Simulation summary

Compound	Space group	System	Functional	Result	lab value
AsB3N2	I-4m2, #119	+0.8% (001) biaxial strain	GGA-PBEsol	lattice parameter along the a axis 2.853 Å; unit-cell parameter c 12.08 Å; crystal density 4.572 g cm⁻³; ⟨dNN⟩ 1.706 Å; shortest bond length from As to its first coordination sphere 1.954 Å; distance from As to its farthest first-shell neighbor 1.954 Å	-
Al5RhW2	P4/mmm, #123	-	GGA-PBEsol	lattice parameter along the a axis 3.804 Å; unit-cell parameter c 8.152 Å; crystal density 8.524 g cm⁻³; ⟨dNN⟩ 2.690 Å	-
Mg3Sb2	P-3m1, #164	uniaxial strain ε = -0.5% along [11-20]	GGA-PBEsol	lattice parameter along the a axis 4.558 Å; unit-cell parameter c 7.187 Å; crystal density 4.078 g cm⁻³; ⟨dNN⟩ 2.873 Å; shortest bond length from Mg to its first coordination sphere 2.823 Å; distance from Mg to its farthest first-shell neighbor 3.245 Å	unstrained Mg3Sb2 (trigonal, P-3m1): a = 4.54, c = 7.23 Å; unstrained Mg3Sb2 (α, P-3m1): density = 4.088 g/cm³
CNNaO	R3m, #160	-	r²SCAN	lattice parameter along the a axis 3.561 Å; unit-cell parameter c 15.07 Å; crystal density 1.956 g cm⁻³; ⟨dNN⟩ 1.504 Å; shortest bond length from C to its first coordination sphere 1.186 Å; distance from C to its farthest first-shell neighbor 1.224 Å	a = 3.576, c = 15.1 Å, density = 1.937 g/cm³ (F5_1 type)
AlAs2B	R3m, #160	+0.8% (0001) biaxial strain	GGA-PBEsol	lattice parameter along the a axis 3.708 Å; unit-cell parameter c 18.55 Å; crystal density 4.233 g cm⁻³; ⟨dNN⟩ 2.187 Å; shortest bond length from As to its first coordination sphere 2.074 Å; distance from As to its farthest first-shell neighbor 2.464 Å	-
face-centered cubic Ag	-	-	GGA-PBEsol	lattice parameter along the a axis 4.054 Å; crystal density 10.75 g cm⁻³; ⟨dNN⟩ 2.867 Å; minimum Ag–neighbor distance d_min 2.867 Å	a = 4.086 Å (fcc, 298 K), density = 10.5 g/cm³ (pure)
NaO2Tl	R-3m, #166	-	GGA-PBEsol	lattice parameter along the a axis 3.368 Å; unit-cell parameter c 16.48 Å; crystal density 7.983 g cm⁻³; ⟨dNN⟩ 2.344 Å; shortest bond length from O to its first coordination sphere 2.306 Å; distance from O to its farthest first-shell neighbor 2.460 Å	a = 3.35, c = 16.5 Å (powder, diffraction)
LaRbS2	R-3m, #166	-	GGA-PBEsol	lattice parameter along the a axis 4.267 Å; unit-cell parameter c 22.63 Å; crystal density 4.028 g cm⁻³; ⟨dNN⟩ 3.002 Å	a = 4.292, c = 22.89 Å (α-NaFeO2 type, X-ray diffraction)
AlBN2	R3m, #160	-	GGA-PBEsol	lattice parameter along the a axis 2.844 Å; unit-cell parameter c 27.99 Å; crystal density 3.345 g cm⁻³; ⟨dNN⟩ 1.654 Å; shortest bond length from N to its first coordination sphere 1.518 Å; distance from N to its farthest first-shell neighbor 1.885 Å	-
NTaV	P4/nmm, #129	-	GGA-PBEsol	lattice parameter along the a axis 3.043 Å; unit-cell parameter c 7.355 Å; crystal density 11.99 g cm⁻³; ⟨dNN⟩ 2.104 Å	-
BN	P-6m2	-	rev-vdW-DF2	lattice parameter along the a axis 2.512 Å; unit-cell parameter c 6.518 Å; crystal density 2.313 g cm⁻³; ⟨dNN⟩ 1.450 Å; shortest bond length from N to its first coordination sphere 1.450 Å; distance from N to its farthest first-shell neighbor 1.450 Å	a = 2.504, c = 6.674 Å (α-BN, graphite type); BN (amorphous): density = 2.28 g/cm³ (296 K)
soda niter (NNaO3)	-	at 5 GPa	r²SCAN	lattice parameter along the a axis 4.965 Å; unit-cell parameter c 15.15 Å; crystal density 2.619 g cm⁻³; ⟨dNN⟩ 1.458 Å; shortest bond length from Na to its first coordination sphere 2.271 Å; distance from Na to its farthest first-shell neighbor 2.271 Å	NNaO3 (R-3c) at ambient pressure: density = 2.257 g/cm³ (given as specific gravity); NNaO3 (nitratine, calcite type, R-3c) at ambient pressure: a = 5.06, c = 16.81 Å